As on the Si site (As_Si) (next to 3 C and 1 Si) in Ge₃Si₃C₂ (R3m, No. 160) (substitution level 1/12) was studied in PBE, where its substitution energy equals 0.94 eV. Within PBE, monoclinic copper(II) fluoride (P2₁/c, No. 14) is found to have a volume of 11.8 Å³ per atom. Experimentally, CuF2 (P21/c) has a volume of 11.45 Å³/atom (diffraction). Sb on the Mo site (Sb_Mo) in a sheet of molybdenum disulfide (substitution level 1/12) was studied in GFN1-xTB (tight binding), where its computed gap between filled and empty levels equals 0.000 eV. Within r2SCAN, α-molybdenum disilicide(110) surface (slab thickness = 13.5 Å) is found to have a work function of 4.10 eV. In experiments on MoSi2 (I4/mmm), the work function is 4.5 eV. Within WC, a (110)-oriented slab of cadmium oxide (approx. thickness 9 Å, Ni instead of the outermost Cd) is found to have a largest spin moment on one atom of 0.803 μB. Within PBE, GaAlSiO₅ (Pc, No. 7) is found to have a mean electron effective mass of 0.40 electron masses. Within r2SCAN, scheelite-type hafnium germanate(001) surface (slab thickness = 5.3 Å) is found to have an electron affinity of 4.01 eV. WSTe (Pm) was studied in PBE+D3(BJ), where its density of states within about 0.4 eV of the Fermi level equals 0.299 states/eV per atom. ZrTiSi₂(010) surface (Pmn2₁, No. 31) (slab thickness = 20.3 Å) was studied in PBEsol, where its work function equals 2.66 eV. InGaPAs (R3m, No. 160) was studied in rSCAN, where its computed widest gap near the Fermi level equals 0.288 eV and its computed gap between filled and empty levels equals 0.288 eV. Within HSE06@PBE, a two-dimensional (2D) nanosheet of CdGeCl₆ (R3, No. 146) (thickness of 2 layers) (remark: doubtful) is found to have an ionization potential of 8.73 eV. Within PBEsol+D3, Cd₂ZnS₂Se(100) surface (I4̄m2, No. 119) (slab thickness = 6.1 Å) is found to have an ionization potential of 5.65 eV. Within rev-vdW-DF2, ZrSnS₄ (Imma, No. 74) is found to have a formation energy of -1.05 eV per atom. A neutral H interstitial in calcite-type InBO3 (R-3c) (40-atom cell) was studied in PBE, where its largest shift of a host atom equals 0.269 Å. The (010) surface of InGa4P3As2 (Cm) (4.0 Å film) was studied in PBEsol, where its mean distance to the nearest neighbour equals 2.337 Å, its distance between the film's outermost nuclei equals 2.905 Å and its shortest distance between two atoms equals 2.285 Å. Within PBE, TaGe2 (P6222) is found to have a lattice constant a of 5.003 Å, a lattice constant c of 6.808 Å, a density of 11.01 g/cm³, a mean distance to the nearest neighbour of 2.685 Å and a mean distance from Ta to its 10 nearest neighbours of 2.811 Å. In experiments on it, a = 4.943 Å (CrSi2 type) and the density is 11.392 g/cm³ (CrSi2 type, X-ray density). LiBi₂ (Cmcm, No. 63) was studied in rVV10, where its density of states within about 0.2 eV of the Fermi level equals 0.417 states/eV per atom. zinc oxide(101̄0) surface (slab thickness = 8.5 Å) was studied in HSE06@PBE, where its computed smallest direct gap equals 2.630 eV. As measured, bulk ZnO (hexagonal, P63mc) has a band gap of 3.3 eV. ScInAl2O6 (R3) was studied in PBEsol, where its computed band gap equals 3.51 eV. The (111) surface of Fe3Si (Pm-3m) (6.2 Å film) was studied in PBE, where its net magnetic moment equals 1.63 μB per atom. A neutral H interstitial in TiRu3O8 (R-3) (24-atom cell) was studied in PBEsol+U, where its density of states within about 0.4 eV of the Fermi level equals 0.610 states/eV per atom. Within LDA, a (111)-oriented slab of chromium (approx. thickness 7 Å, Mn instead of the outermost Cr) (remark: doubtful) is found to have a net magnetic moment of 0.35 μB per atom. Within r2SCAN+rVV10, a two-dimensional (2D) nanosheet of GeBiSbTe₄ (R3m, No. 160) (1 ML) (remark: doubtful: it includes the strain energy of another functional's geometry) is found to have a formation energy of -0.10 eV per atom. KLiTa₂O₆ (R3, No. 146) was studied in SevenNet-0 (machine-learned potential), where its elastic constant C11 equals 100.0 GPa, its elastic constant C12 equals 77.01 GPa, its elastic constant C13 equals 39.01 GPa, its elastic constant C33 equals 201.1 GPa and its elastic constant C44 equals -452.8 GPa.